Computed values

RPBE gives ilmenite-type NiMnO3 a computed maximum gap around the Fermi energy of 0.902 eV and a computed energy gap between occupied and unoccupied states of 0.902 eV. Experiment gives NiMnO3 (rhombohedral, R-3) a band gap of 2.2 eV (nanostructure, UV-visible absorption).

PBE+D3(BJ) gives a sheet of Janus PtSSe in P3m1 (2 layers) (remark: doubtful) an electron affinity of 4.24 eV.

rSCAN gives Hf substituting for Ca (next to 1 Bi, 8 Ca and 4 In) in Ca4InBi in P4mm (1 in 16) (remark: doubtful: it includes the strain energy of another functional's geometry) an energy of substitution of 2.46 eV.

r²SCAN+D4 gives a neutral Zn vacancy defect (VZn) in defect chalcopyrite zinc aluminum selenide (vs. pure elements, 35 atoms/cell) (remark: doubtful: it includes the strain energy of another functional's geometry) a ΔEf of 3.81 eV.

DFT-PBE gives GaAlLu2O6 in Cm (remark: doubtful: it includes the strain energy of another functional's geometry) an enthalpy of mixing ΔH_mix from the Cm end members AlGa3O6 and Lu3AlO6 of 6.090 meV atom⁻¹.

DFT (LDA) gives Zr-site W (WZr) (6-fold site) in eta-Ru2Zr4N (1-in-16 replacement) (remark: doubtful: it includes the strain energy of another functional's geometry) an energy of substitution of 0.84 eV.

WC gives Al-site Ge (GeAl) in fluorite-type CuAl2 in Fm-3m (dopant: Ge, 25%) a density of states within about 0.4 eV of the Fermi energy of 0.268 states/eV per atom.

PBE+D3 gives SiCO4 in C222_1 a K0 of 65 GPa.